crystal	space group	case	theory	remark	result	observed
monoclinic hafnium tetrachloride	#13	uniaxial ε_[001] = +1%, ε⊥ = 0	PBE+D3(BJ)	doubtful	hole effective mass mh* harmonically averaged over directions 1.754 m_0	-
monoclinic KLiNb₂O₆	#5	+2.4% biaxial (001) strain at constant perpendicular cell length	r2SCAN	-	theoretical electronic band gap 3.67 eV	-
tetragonal Rb₃NbO₈	#121	-	PBE	-	lowest optical-branch frequency at the BZ center (negative for an imaginary mode) 32.40 1/cm; ⟨ε∞⟩ 2.691; n∞ (orientational average) 1.640; extraordinary minus ordinary refractive index -0.013	-
willemite-II silicon nitride	-	uniaxial strain ∥ [111]: +1%	LDA	doubtful: the k-points may have missed a band edge, or a crossing of bands	theoretical electronic band gap 3.95 eV	unstrained Si3N4 (amorphous): band gap = 5.0 eV (stoichiometric)
SrZrO3	P4/mbm	-	PBEsol	-	ΔHf -3.40 eV/atom	SrZrO3 (Pnma): formation enthalpy = -1767.3 kJ/mol (298 K)
orthorhombic BaSrTa₂O₆	#38	uniaxial strain ∥ [100]: +1.6%	PBE	-	elastic strain energy 2.500 meV/atom; axial stress under uniaxial loading (tensile positive) 3.846 GPa	-
cubic NaCsGeF₆	#216	-	PBEsol	doubtful	hole effective mass mh* harmonically averaged over directions 8.359 m_0	-
orthorhombic VTa₃Si₄	#25	-	PET-OMAD-S (machine-learned potential)	-	compression modulus 184 GPa	-
rhombohedral YSc₃O₆	#146	biaxially strained by +4.5% in the (112̄0) plane	PET-OMat-S (machine-learned potential)	-	average volume per atom 13.2 Å^3/atom	-
1T-tin diselenide	#164	-	LDA	-	average volume per atom 24.5 Å^3/atom	volume = 25.64 Å³/atom (diffraction)
monoclinic Co₃Pt₂Ni₃	#6	uniaxial strain ∥ [010]: +4.5%	PBE	-	DOS near EF (about ±0.2 eV) 1.210 states/eV per atom; near-EF spin polarization -72.58 %; highest spin magnetic moment among all atomic sites 1.896 μB	-
G-phase Zr₆Co₇Al₁₆	-	-	PBE	-	ΔHf -0.58 eV/atom	-
hexagonal Li₄CuAsF₃	#191	uniaxial strain ∥ [0001]: +0.75%	PBEsol	-	DOS near EF (about ±0.2 eV) 0.447 states/eV per atom; elastic strain energy 0.176 meV/atom	-
γ-TiCu	P4/nmm	at 3 GPa	PBEsol	-	volume change -1.955 %	-
hexagonal PbSi₂C₃	#186	biaxially strained by -1.5% in the (112̄0) plane	PET-OMat-S (machine-learned potential)	-	elastic strain energy 7.069 meV/atom; half-trace of the in-plane stress tensor (compression negative) -5.885 GPa	-
Li2TaNbO6	R3	+1.5% biaxial strain in the (11-20) plane	HSE06@PBE	-	theoretical smallest valence-to-conduction band gap at the same k-point 5.375 eV	-
hexagonal MoTiSi₂	#187	-	PBE	-	crystal density 5.541 g/cm^3; average nearest-neighbor distance ⟨dNN⟩ 2.588 Å; unit-cell parameter a 2.962 Å; lattice constant c 7.887 Å; mean distance between the molybdenum site and the 6 closest atoms 2.565 Å	-
SrMgS2	R-3m	-	HSE06@PBE	-	theoretical smallest valence-to-conduction band gap at the same k-point 4.075 eV	-
wurtzite aluminum antimonide	-	biaxially strained by -0.5% in the (112̄0) plane	PBEsol	-	theoretical smallest valence-to-conduction band gap at the same k-point 0.913 eV	unstrained AlSb (F-43m): smallest direct gap = 2.3 eV
orthorhombic VNbO₄	#65	uniaxial strain ∥ [100]: -1.2%	PBEsol	-	magnetic moment 0.30 μB per atom	-
MgCdGa	I-4m2	-	PET-MAD-S 1.6 (machine-learned potential)	-	ΔHf 0.15 eV/atom	-
hexagonal ThPd₂H₂	#191	-	r2SCAN	-	crystal density 10.93 g/cm^3; average nearest-neighbor distance ⟨dNN⟩ 1.991 Å; unit-cell parameter a 4.644 Å; lattice constant c 3.636 Å; mean distance between the palladium site and the 2 closest atoms 1.818 Å	-
tetragonal CSi₅	#119	-	PBEsol	-	compression modulus 114 GPa	-
rhombohedral InGaN₂	#160	at p = 1 GPa	CHGNet 0.3.0 (machine-learned potential)	-	average volume per atom 13.7 Å^3/atom	-
Pd2MnPt3Ni2	Cmmm	on the lattice of Fe2MnPt3Ni2	PBEsol	-	magnetic moment 0.59 μB per atom	-
rhombohedral Ni₄PtSi₃	#146	in the unit cell of Ni₄GeSi₃	r2SCAN	-	DOS near EF (about ±0.2 eV) 0.440 states/eV per atom	-
orthorhombic Sr₂PdAu₃Ge₄	#72	ordering with Ibam symmetry, 25% of pairs unlike	r2SCAN	-	crystal density 9.183 g/cm^3; average nearest-neighbor distance ⟨dNN⟩ 2.728 Å; unit-cell parameter a 10.28 Å; cell length b 12.77 Å; lattice constant c 6.404 Å	-
NbO	Pm-3m	-	LDA	-	compression modulus 280 GPa	-
monoclinic Nb₃AsP₂	#5	biaxially strained by +0.8% in the (100) plane	PBEsol	-	average volume per atom 16.3 Å^3/atom	-
tetragonal NbRuCoAl	#99	uniaxial strain ∥ [001]: +2%	PBEsol	-	average volume per atom 13.7 Å^3/atom	-
HfO2	P42/nmc	-	PBE	without LO-TO splitting	ω_max(Γ) 658 1/cm	HfO2 (P21/c): highest zone-centre phonon = 773 cm⁻¹ (Raman scattering)
WZ indium phosphide	-	-	PBE+rVV10L	-	hole effective mass mh* harmonically averaged over directions 0.132 m_0	InP (P63mc): hole mass = 0.25 m_e (nanostructure, in the basal plane, magneto-photoluminescence up to 29 T)